* Ca-Hg compound CaHg5 [F-43m]: PET-MAD-S 1.6 (machine-learned potential) (remark: without LO-TO splitting) highest Γ-point phonon frequency 125 cm-1
* niobium diselenide, 2D form, -1.2% biaxial strain in its plane: GFN1-xTB (tight binding) (remark: without LO-TO splitting) highest Γ-point phonon frequency 276 cm-1
* Ba2ZnTeO6 [Fm-3m], -1% biaxial strain in the (001) plane: PET-OMAD-S (machine-learned potential) (remark: without LO-TO splitting) highest Γ-point phonon frequency 673 cm-1
* CsZnCl3 [R-3m]: SevenNet-0 (machine-learned potential) (remark: without LO-TO splitting) highest Γ-point phonon frequency 258 cm-1
* In7N2P3As2 [Cm]: MACE-MPA-0+D3(BJ) (machine-learned potential) (remark: without LO-TO splitting) highest Γ-point phonon frequency 480 cm-1
* ScInTe2Se [P2/m]: GGA-PBEsol (remark: without LO-TO splitting) highest Γ-point phonon frequency 210 cm-1
* 2H-tungsten diselenide, at 1.5 GPa: PBE+D3(BJ) (remark: without LO-TO splitting) highest Γ-point phonon frequency 309 cm-1; vs measured: WSe2 (P63/mmc) at ambient pressure: highest zone-centre phonon = 310 cm⁻¹ (resonant Raman scattering)
* TaSiC2 [P63mc]: LDA (remark: without LO-TO splitting) highest Γ-point phonon frequency 725 cm-1
* ordered Ga0.5Al0.5N [R3m], +1.5% uniaxial strain along [11-20], other dimensions held: GGA-PBEsol (remark: without LO-TO splitting) highest Γ-point phonon frequency 697 cm-1
* Ti-Ni-Al compound TiNi2Al [Fm-3m]: EAM (force field) (remark: without LO-TO splitting) highest Γ-point phonon frequency 261 cm-1
* AlBNP [P3m1]: GGA-PBE (remark: without LO-TO splitting) highest Γ-point phonon frequency 827 cm-1
* copper tantalum selenide [P-43m]: r²SCAN (remark: without LO-TO splitting) highest Γ-point phonon frequency 279 cm-1
* Ga2S2Te [I41md]: GGA-PBE (remark: without LO-TO splitting) highest Γ-point phonon frequency 357 cm-1
* InBN2 [P-4m2], +1.5% uniaxial strain along [110]: PET-MAD-S 1.6 (machine-learned potential) (remark: without LO-TO splitting) highest Γ-point phonon frequency 898 cm-1
* GeHf2O6 [C222], +1.5% biaxial strain in the (100) plane, other dimensions held: GGA-PBE (remark: without LO-TO splitting) highest Γ-point phonon frequency 926 cm-1
* molybdenum disulfide, 2D form, +3% uniaxial strain along a shortest lattice vector: RPBE (remark: without LO-TO splitting) highest Γ-point phonon frequency 446 cm-1
* ordered Sc0.75In0.25N [Pm-3m], at 15 GPa: MACE-MPA-0 (machine-learned potential) (remark: without LO-TO splitting) highest Γ-point phonon frequency 548 cm-1
* indium tin oxide (In2SnO5) [Pnma]: SevenNet-l3i5 (machine-learned potential) (remark: without LO-TO splitting) highest Γ-point phonon frequency 820 cm-1
* titanium tantalum carbide (TiTaC2) [P4/mmm], +2% uniaxial strain along [100], other dimensions held: r²SCAN (remark: without LO-TO splitting) highest Γ-point phonon frequency 619 cm-1
* MgZnO2 [R3m], -1.5% biaxial strain in the (10-10) plane: rigid-ion Morse (force field) (remark: without LO-TO splitting) highest Γ-point phonon frequency 658 cm-1
* anatase-type tin dioxide, -1.2% biaxial strain in the (001) plane: revPBE+D3(BJ) (remark: without LO-TO splitting) highest Γ-point phonon frequency 744 cm-1; vs measured: unstrained SnO2 (rutile (cassiterite), P42/mnm): highest zone-centre phonon = 773 cm⁻¹ (Raman)
* thallium yttrium sulfide (TlYS2) [R-3m], on the lattice of TlBiS2: GGA-PBEsol (remark: without LO-TO splitting) highest Γ-point phonon frequency 251 cm-1
* α-aluminum fluoride [R-3c], +3% biaxial strain in the (0001) plane, other dimensions held: GGA-PBEsol (remark: without LO-TO splitting) highest Γ-point phonon frequency 697 cm-1
* Al3As2Sb [P3m1]: GGA-PBEsol (remark: without LO-TO splitting) highest Γ-point phonon frequency 368 cm-1
* indium gallium aluminum arsenide (InGa4AlAs6) [P3m1]: GFN1-xTB (tight binding) (remark: without LO-TO splitting) highest Γ-point phonon frequency 337 cm-1
* Hg2ZnCd3SSe5 [P3m1]: PET-OMAD-S (machine-learned potential) (remark: without LO-TO splitting) highest Γ-point phonon frequency 278 cm-1
* Zr-Sc-Au-Ga compound ZrScAuGa [F-43m]: PET-OMat-S (machine-learned potential) (remark: without LO-TO splitting) highest Γ-point phonon frequency 192 cm-1
* lithium bismuth indium telluride (LiBi8InTe14) [P2/m]: PET-OMat-S+D3(BJ) (machine-learned potential) (remark: without LO-TO splitting) highest Γ-point phonon frequency 241 cm-1
* ordered W0.5Mo0.5 [R-3m], at 9 GPa: GGA-PBEsol (remark: without LO-TO splitting) highest Γ-point phonon frequency 247 cm-1
* GeSSe [P3m1], +0.5% uniaxial strain along [1-100]: PBE+D3 (remark: without LO-TO splitting) highest Γ-point phonon frequency 347 cm-1
* PbGeO4 [Cmmm]: GGA-PBE (remark: without LO-TO splitting) highest Γ-point phonon frequency 672 cm-1
* indium gallium aluminum oxide (In2GaAlO6) [P-6m2]: SevenNet-l3i5 (machine-learned potential) (remark: without LO-TO splitting) highest Γ-point phonon frequency 678 cm-1